Simulation summary

When LuTe2Tl [P63/mmc, hexagonal] is calculated with MACE-MPA-0 (machine-learned potential), the elastic stiffness c44 is 16.75 GPa, the isotropic Poisson ratio (VRH) is 0.262, the aggregate compressional wave velocity V_P is 2.560 km s⁻¹, the shear sound speed (polycrystalline) is 1.453 km s⁻¹ and the Debye temperature from elastic wave velocities is 147.5 K.
When Mg3ZnSeTe3 [P3m1] is calculated with PET-OMat-S (machine-learned potential), the elastic stiffness c44 is 11.64 GPa, the isotropic Poisson ratio (VRH) is 0.333, the aggregate compressional wave velocity V_P is 3.791 km s⁻¹, the shear sound speed (polycrystalline) is 1.895 km s⁻¹ and the Debye temperature from elastic wave velocities is 200.8 K.
We ran DFT-LDA on Hf5Mn4Ru [P4/mmm, tetragonal] (remark: doubtful) and found that its elastic stiffness c44 is 58.73 GPa, its isotropic Poisson ratio (VRH) is 0.315, its aggregate compressional wave velocity V_P is 4.619 km s⁻¹, its shear sound speed (polycrystalline) is 2.401 km s⁻¹ and its Debye temperature from elastic wave velocities is 324.7 K.
When ordered Ge1.5Si1.5C4 [R3m, rhombohedral] is calculated with MACE-MPA-0 (machine-learned potential), the elastic stiffness c44 is 107.7 GPa, the isotropic Poisson ratio (VRH) is 0.260, the Vickers hardness (empirical model) is 17.18 GPa, the aggregate compressional wave velocity V_P is 8.909 km s⁻¹, the shear sound speed (polycrystalline) is 5.078 km s⁻¹ and the Debye temperature from elastic wave velocities is 762.4 K.
We ran SevenNet-0 (machine-learned potential) on Cd2Hg2STe3 [P3m1, trigonal] and found that its elastic stiffness c44 is 7.68 GPa, its isotropic Poisson ratio (VRH) is 0.393, its aggregate compressional wave velocity V_P is 2.657 km s⁻¹, its shear sound speed (polycrystalline) is 1.115 km s⁻¹ and its Debye temperature from elastic wave velocities is 115.7 K.
When Pt5ScSn2 [I4/mmm, tetragonal] is calculated with PET-OMAD-S (machine-learned potential), the elastic stiffness c44 is 35.72 GPa, the isotropic Poisson ratio (VRH) is 0.403, the aggregate compressional wave velocity V_P is 3.650 km s⁻¹, the shear sound speed (polycrystalline) is 1.469 km s⁻¹ and the Debye temperature from elastic wave velocities is 193.5 K.
We ran PET-OMat-S (machine-learned potential) on PdNi2InSb [P3m1] and found that its elastic stiffness c44 is 44.43 GPa, its isotropic Poisson ratio (VRH) is 0.343, its aggregate compressional wave velocity V_P is 4.392 km s⁻¹, its shear sound speed (polycrystalline) is 2.149 km s⁻¹ and its Debye temperature from elastic wave velocities is 280.2 K.
We ran PET-OMat-S (machine-learned potential) on Ti5Pt4NiGe5 [R3m] and found that its elastic stiffness c44 is 54.34 GPa, its isotropic Poisson ratio (VRH) is 0.325, its aggregate compressional wave velocity V_P is 5.014 km s⁻¹, its shear sound speed (polycrystalline) is 2.555 km s⁻¹ and its Debye temperature from elastic wave velocities is 329.0 K.
We ran MACE-MPA-0 (machine-learned potential) on Al5Ir3Pt2 [P4/mmm, tetragonal] and found that its elastic stiffness c44 is 81.80 GPa, its isotropic Poisson ratio (VRH) is 0.342, its aggregate compressional wave velocity V_P is 5.247 km s⁻¹, its shear sound speed (polycrystalline) is 2.574 km s⁻¹ and its Debye temperature from elastic wave velocities is 355.9 K.
When Cs2H6LiMn [P-3m1, trigonal] is calculated with PET-OMat-S (machine-learned potential), the elastic stiffness c44 is 6.62 GPa, the isotropic Poisson ratio (VRH) is 0.237, the aggregate compressional wave velocity V_P is 3.103 km s⁻¹, the shear sound speed (polycrystalline) is 1.821 km s⁻¹ and the Debye temperature from elastic wave velocities is 235.2 K.
When ClH4Na2O4Sc [P4/nmm, tetragonal] is calculated with MACE-MPA-0+D3(BJ) (machine-learned potential), the elastic stiffness c44 is 17.82 GPa, the isotropic Poisson ratio (VRH) is 0.371, the aggregate compressional wave velocity V_P is 4.447 km s⁻¹, the shear sound speed (polycrystalline) is 2.016 km s⁻¹ and the Debye temperature from elastic wave velocities is 285.5 K.
When cassiterite (O2Sn) is calculated with MACE-MPA-0 (machine-learned potential), the elastic stiffness c44 is 86.03 GPa, the isotropic Poisson ratio (VRH) is 0.290, the aggregate compressional wave velocity V_P is 6.559 km s⁻¹, the shear sound speed (polycrystalline) is 3.564 km s⁻¹ and the Debye temperature from elastic wave velocities is 509.6 K. Experimentally, O2Sn (P42/mnm) has a C44 of 103.1 GPa (single crystal, 300 K), a Poisson's ratio of 0.291 (polycrystal, 293 K), a longitudinal speed of sound of 7.02 km/s (rutile), a transverse speed of sound of 3.4 km/s (cassiterite, mean value for mineral) and a Debye temperature of 570 K.
We ran SevenNet-0 (machine-learned potential) on Ga3La2Pd4Si [P-4m2, tetragonal] and found that its elastic stiffness c44 is 19.21 GPa, its isotropic Poisson ratio (VRH) is 0.426, its aggregate compressional wave velocity V_P is 3.871 km s⁻¹, its shear sound speed (polycrystalline) is 1.387 km s⁻¹ and its Debye temperature from elastic wave velocities is 173.7 K.
When GeIr3 [Pm-3m, cubic] (on the lattice of Ni3Ge) is calculated with HISS, the elastic stiffness c44 is 482.0 GPa, the isotropic Poisson ratio (VRH) is 0.364, the aggregate compressional wave velocity V_P is 7.476 km s⁻¹, the shear sound speed (polycrystalline) is 3.455 km s⁻¹ and the Debye temperature from elastic wave velocities is 524.2 K.
We ran MACE-MPA-0 (machine-learned potential) on AgLaO [P4/nmm, tetragonal] and found that its elastic stiffness c44 is 18.62 GPa, its isotropic Poisson ratio (VRH) is 0.284, its aggregate compressional wave velocity V_P is 3.601 km s⁻¹, its shear sound speed (polycrystalline) is 1.978 km s⁻¹ and its Debye temperature from elastic wave velocities is 236.9 K.
We ran PET-OMat-S (machine-learned potential) on SmRhP [I41md] and found that its elastic stiffness c44 is 36.22 GPa, its isotropic Poisson ratio (VRH) is 0.376, its aggregate compressional wave velocity V_P is 4.638 km s⁻¹, its shear sound speed (polycrystalline) is 2.067 km s⁻¹ and its Debye temperature from elastic wave velocities is 257.9 K.